Calculated properties

| Compound | Space group | Method | Remark | Result | expt. |
|---|---|---|---|---|---|
| RbBO2 (rubidium metaborate) | R-3c, rhombohedral | HSE06+D3 | - | length of lattice vector a 13.115 Å; cell parameter along the c axis 7.539 Å | a = 13.21, c = 7.78 Å |
| Bi4GeTe7 | P-3m1 | vdW-DF3-opt2 | - | length of lattice vector a 4.384 Å; cell parameter along the c axis 23.960 Å | a = 4.348 Å (trigonal) |
| rock-salt KBr | Fm-3m | r2SCAN+D4 | - | length of lattice vector a 6.580 Å | a = 6.59 Å (rock salt, single crystal, X-ray diffraction) |
| RbFeMo2O8 (rubidium iron molybdate) | P-3m1, trigonal | revPBE | - | length of lattice vector a 5.794 Å; cell parameter along the c axis 8.322 Å | a = 5.69, c = 7.48 Å |
| Er | P63/mmc | rVV10 | - | length of lattice vector a 3.575 Å; cell parameter along the c axis 5.566 Å | a = 3.559, c = 5.592 Å |
| beta-pyrochlore Os2CsO6 | - | revTPSS | - | length of lattice vector a 10.205 Å | a = 10.149 Å (β-pyrochlore) |
| LiEuPSe4 | Ama2 | PBE+D3 | - | length of lattice vector a 9.651 Å; b lattice parameter 9.727 Å; cell parameter along the c axis 7.202 Å | a = 10.559, b = 10.415, c = 6.492 Å (crystal structure refinement, on the paper's own axes) |
| manganese(II) metasilicate clinopyroxene | - | PBE0 | - | length of lattice vector a 9.553 Å; b lattice parameter 9.335 Å; cell parameter along the c axis 5.373 Å; ∠(a, c) 101.82 degrees | - |
| alamosite (lead(II) metasilicate) | - | BEEF-vdW | - | length of lattice vector a 11.422 Å; b lattice parameter 7.196 Å; cell parameter along the c axis 13.292 Å; ∠(a, c) 119.51 degrees | a = 11.195, b = 7.037 Å (single crystal, single-crystal X-ray diffraction, on the paper's own axes) |
| cubic perovskite BZO | - | r2SCAN+rVV10 | - | length of lattice vector a 4.193 Å | a = 4.19 Å |
| B4C (tetraboron carbide) | Cm, monoclinic | revTPSS | - | length of lattice vector a 8.751 Å; b lattice parameter 5.581 Å; cell parameter along the c axis 5.033 Å; ∠(a, c) 118.75 degrees | - |
| wurtzite magnesium telluride | P63mc, hexagonal | DFT (PBEsol) | - | length of lattice vector a 4.562 Å; cell parameter along the c axis 7.410 Å | a = 4.529, c = 7.345 Å (wurtzite) |
| LiCa3OsO6 | R-3c | optB86b-vdW | - | length of lattice vector a 9.232 Å; cell parameter along the c axis 10.737 Å | a = 9.274, c = 10.78 Å (290 K, diffraction) |
| Ni3B (trinickel boride) | Pnma, orthorhombic | LAK | - | length of lattice vector a 5.200 Å; b lattice parameter 6.661 Å; cell parameter along the c axis 4.415 Å | a = 5.222, b = 6.617, c = 4.392 Å (293 K, diffraction, on the paper's own axes) |
| Cs2In2Te6O16 | P-1, triclinic | DFT (PBE) | - | length of lattice vector a 5.891 Å; b lattice parameter 8.042 Å; cell parameter along the c axis 11.437 Å; angle between the b and c axes 78.92 degrees; ∠(a, c) 89.68 degrees; lattice angle γ 71.42 degrees | - |
| alpha-beryllium dihydride | - | DFT (PBE) | - | length of lattice vector a 4.140 Å; b lattice parameter 8.973 Å; cell parameter along the c axis 7.649 Å | a = 4.16, b = 9.082, c = 7.707 Å (diffraction, on the paper's own axes) |
| Ca5(PO4)3F (pentacalcium fluoride triphosphate) | P63/m, hexagonal | LAK | - | length of lattice vector a 9.382 Å; cell parameter along the c axis 6.883 Å | a = 9.367, c = 6.884 Å (fluorapatite, X-ray diffraction) |
| scheelite-type lead(II) tungstate | I41/a, tetragonal | PBE+D3 | D3 may have made this false | length of lattice vector a 5.495 Å; cell parameter along the c axis 12.123 Å | a = 5.468, c = 12.064 Å (powder X-ray diffraction) |
| B2 rhodium aluminide | - | MS2 | - | length of lattice vector a 2.974 Å | a = 2.986 Å (CsCl type) |
| PtTe | R-3m, rhombohedral | r2SCAN+D3 | - | length of lattice vector a 3.962 Å; cell parameter along the c axis 20.110 Å | a = 3.953, c = 19.794 Å (single crystal, 200 K, single-crystal X-ray diffraction) |
| In4Te3 (tetraindium tritelluride) | Pnnm, orthorhombic | DFT (r2SCAN) | - | length of lattice vector a 12.968 Å; b lattice parameter 16.069 Å; cell parameter along the c axis 4.460 Å | a = 12.756, b = 15.63, c = 4.441 Å (diffraction, on the paper's own axes) |
| TaTl3S4 | I-43m, cubic | DFT (r2SCAN) | - | length of lattice vector a 7.747 Å | a = 7.67 Å (diffraction) |
| Tl2O (thallous oxide) | R-3m, rhombohedral | MS2 | - | length of lattice vector a 3.504 Å; cell parameter along the c axis 37.853 Å | a = 3.516, c = 37.84 Å (anti-CdI2 polytype, rhombohedral) |
| Na2WO4 (disodium tungstate) | Fd-3m, cubic | PBE+D3 | - | length of lattice vector a 9.122 Å | a = 9.13 Å (298 K, time-of-flight neutron powder diffraction) |